Calculated properties

Formula; Symmetry; Case; Method; Result; lab value
ordered MgTaI₀.₅Br₃.₅; Cm, no. 8; -; r2SCAN meta-GGA; density of states N(E) averaged over approximately E_F ± 0.4 eV 0.407 states/eV per atom; -
ordered YZrIr₂Al₀.₅Ga₀.₅; C222, no. 21; -; HSE06 hybrid DFT; "density of states N(E) averaged over approximately E_F ± 0.4 eV 0.519 states/eV per atom; ω_max(Γ) of the simulation cell 364.7 cm^-1"; -
L12 Fe₃Pt; -; -; vdW-DF-cx; "density of states N(E) averaged over approximately E_F ± 0.4 eV 1.137 states/eV per atom; near-E_F spin polarization -52.33 %; highest spin magnetic moment among all atomic sites 2.703 Bohr magnetons"; ordered moment = 2.7 μB (Cu3Au type, for Fe, 4.2 K, atomically ordered)
Sr₉Te₂Se; C2/m, no. 12; -; AM05; density of states N(E) averaged over approximately E_F ± 0.4 eV 0.967 states/eV per atom; -
NbZr₃Ta₈; C2/m, no. 12; -; r2SCAN meta-GGA; "density of states N(E) averaged over approximately E_F ± 0.4 eV 1.309 states/eV per atom; G_Hill 49.02 GPa; VRH Young's modulus 132.9 GPa; ω_max(Γ) of the simulation cell 177.0 cm^-1; Ta₂Nb–Ta₂Zr mixing energy (I4/mmm endmembers as reference) 21.89 meV atom⁻¹; VRH Poisson's ratio 0.356"; -
SnAlS₂; I4/mcm, no. 140; -; revTPSS; density of states N(E) averaged over approximately E_F ± 0.4 eV 0.303 states/eV per atom; -
WNb₃O₈; Pm3̄m, no. 221; uniaxially strained by +2.4% along [111], zero transverse strain; r²SCAN+SOC; "density of states N(E) averaged over approximately E_F ± 0.4 eV 1.108 states/eV per atom; strain energy 6.235 meV atom⁻¹; uniaxial stress (+ tensile, − compressive) 8.296 GPa"; -
Ge₃Sb₂SeTe₅; R3m, no. 160; -; DFT-LDA; density of states N(E) averaged over approximately E_F ± 0.4 eV 0.298 states/eV per atom; -
In₈Au₃Ag; Pm3̄m, no. 221; -; r2SCAN meta-GGA; "density of states N(E) averaged over approximately E_F ± 0.4 eV 0.317 states/eV per atom; ω_max(Γ) of the simulation cell 148.6 cm^-1; AuIn₂–AgIn₂ mixing energy (Fm3̄m endmembers as reference) 0.684 meV atom⁻¹"; -
PtSnTe₄; Imma, no. 74; -; DFT-LDA; density of states N(E) averaged over approximately E_F ± 0.4 eV 0.490 states/eV per atom; -
Au₄PdSr; Amm2, no. 38; -; HSE06 hybrid DFT; density of states N(E) averaged over approximately E_F ± 0.4 eV 0.232 states/eV per atom; -
Pd₃TiSc₂; P2/m, no. 10; -; PBEsol+SOC; density of states N(E) averaged over approximately E_F ± 0.4 eV 0.974 states/eV per atom; -
In2Ga2Sb3As; P4mm; -; HISS; density of states N(E) averaged over approximately E_F ± 0.4 eV 0.282 states/eV per atom; -
Sn₈Cu₂AgIn; I4/mmm, no. 139; -; r2SCAN meta-GGA; density of states N(E) averaged over approximately E_F ± 0.4 eV 0.401 states/eV per atom; -
Ga₃Nb₃Ti₃ZrHf₂; Cmm2, no. 35; -; r2SCAN meta-GGA; "density of states N(E) averaged over approximately E_F ± 0.4 eV 1.012 states/eV per atom; ω_max(Γ) of the simulation cell 243.4 cm^-1; HfTiNbGa–ZrTiNbGa mixing energy (P4mm endmembers as reference) 0.268 meV atom⁻¹"; -
Zr2TiRh9; P-3m1; -; rev-vdW-DF2; density of states N(E) averaged over approximately E_F ± 0.4 eV 0.897 states/eV per atom; -
ordered Sn₂.₅Ge₀.₅C₂; Imm2, no. 44; -; HISS; density of states N(E) averaged over approximately E_F ± 0.4 eV 0.033 states/eV per atom; -
4Ha-tantalum diselenide; -; -; rVV10; density of states N(E) averaged over approximately E_F ± 0.4 eV 0.689 states/eV per atom; -
ordered Cu₂Al₀.₅Ga₀.₅S₃; Cm, no. 8; ε_biax = +2.4% in the (001) plane, all other strains zero; r2SCAN meta-GGA; "density of states N(E) averaged over approximately E_F ± 0.4 eV 0.552 states/eV per atom; strain energy 12.32 meV atom⁻¹; half-trace of the in-plane stress tensor (compression negative) 4.286 GPa"; -
Hf3ZrGe4; Cm; -; r2SCAN meta-GGA; "density of states N(E) averaged over approximately E_F ± 0.4 eV 0.344 states/eV per atom; ω_max(Γ) of the simulation cell 263.3 cm^-1; ZrGe–HfGe mixing energy (Cmcm endmembers as reference) 0.710 meV atom⁻¹"; -
NaCl-type lanthanum monosulfide; -; -; rev-vdW-DF2; density of states N(E) averaged over approximately E_F ± 0.4 eV 0.548 states/eV per atom; -
pyrochlore V₂Lu₂O₇; -; +1.2% [110] uniaxial strain; r2SCAN meta-GGA; "density of states N(E) averaged over approximately E_F ± 0.4 eV 0.217 states/eV per atom; near-E_F spin polarization 99.97 %; highest spin magnetic moment among all atomic sites 0.889 Bohr magnetons; strain energy 1.137 meV atom⁻¹; uniaxial stress (+ tensile, − compressive) 2.725 GPa"; unstrained V2Lu2O7 (Fd-3m): ordered moment = 0.97 μB (powder, for V, 5 K, SQUID saturation moment per V)
AuIrY₂C; P4/mmm, no. 123; -; r2SCAN meta-GGA; density of states N(E) averaged over approximately E_F ± 0.4 eV 0.325 states/eV per atom; -
RuCo₂Si₂; Fmmm, no. 69; -; DFT-LDA; density of states N(E) averaged over approximately E_F ± 0.4 eV 1.112 states/eV per atom; -
MoZrW₂S₈; P3m1, no. 156; at the lattice parameters of W₂TiMoS₈; TASK; density of states N(E) averaged over approximately E_F ± 0.4 eV 0.107 states/eV per atom; -
Nb4S7Se; Cm; -; HSE06+D3(BJ); density of states N(E) averaged over approximately E_F ± 0.4 eV 0.441 states/eV per atom; -
L12 SnNi₃; -; -; r2SCAN meta-GGA; density of states N(E) averaged over approximately E_F ± 0.4 eV 0.765 states/eV per atom; -
ScCu₂CrN; P4/mmm, no. 123; -; HSE06 hybrid DFT; "density of states N(E) averaged over approximately E_F ± 0.4 eV 0.362 states/eV per atom; near-E_F spin polarization -10.18 %"; -
Ge13C; I-4m2; -; optB86b-vdW; density of states N(E) averaged over approximately E_F ± 0.4 eV 0.095 states/eV per atom; -
Fe₂SrP₂; I4/mmm, no. 139; -; MS2; density of states N(E) averaged over approximately E_F ± 0.4 eV 0.556 states/eV per atom; -
Zn₂CaGe₂; Fmmm, no. 69; -; optB88-vdW; density of states N(E) averaged over approximately E_F ± 0.4 eV 0.286 states/eV per atom; -
TiHfZrO; Immm, no. 71; -; DFT (PBEsol); "density of states N(E) averaged over approximately E_F ± 0.4 eV 0.556 states/eV per atom; G_Hill 84.74 GPa; VRH Young's modulus 213.7 GPa; ω_max(Γ) of the simulation cell 540.3 cm^-1; ZrTi₂O–ZrHf₂O mixing energy (Cmmm endmembers as reference) -4.192 meV atom⁻¹; VRH Poisson's ratio 0.261"; -